Simulation summary

hexagonal TaN (P63/mmc, No. 194) was studied in DFT-PBEsol, where its energy of formation equals -1.12 eV/atom. As measured, TaN (phase not stated) has a formation enthalpy of -243.3 kJ/mol (298 K).
Within DFT-PBEsol, tetragonal GaMnGe (P4/nmm, No. 129) (applied [110]–[001] shear of +0.75%) is found to have a net moment of 0.57 μB/atom. Experiment gives unstrained GaMnGe (P4/nmm) a saturation moment per atom of 0.5533 μB (4.2 K, saturation magnetization).
CaF2 (Fm-3m) (+2% uniaxial strain along [110], other dimensions held) was studied in DFT-PBEsol (remark: without LO-TO splitting), where its top optical phonon equals 315 cm-1. Experiment gives unstrained CaF2 (fluorite, Fm-3m) a highest zone-centre phonon of 320 cm⁻¹ (Raman spectroscopy).
Within optB88-vdW, D019 Co3W ((10-10)-plane biaxial strain: -1.5%) is found to have a calculated band gap of 0.00 eV.
Within TASK, cubic CoSb3 (Im-3, No. 204) is found to have a calculated band gap of 0.54 eV. As measured, it has a band gap of 0.04 eV (skutterudite, single crystal, Shubnikov-de Haas).
Within DFT (LDA), tetragonal ordered Hf1.5Zr0.5CN (P4/mmm, No. 123) is found to have an energy of formation of -1.66 eV/atom.
Hg3ZnSe4 (Amm2) (at 2 GPa) was studied in MS2, where its calculated band gap equals 0.00 eV.
Within DFT-PBEsol, tetragonal ordered FeSn0.5Ge0.5 (P4/mmm, No. 123) is found to have a lowest optical phonon at the zone centre (negative if imaginary) of 87.65 cm⁻¹.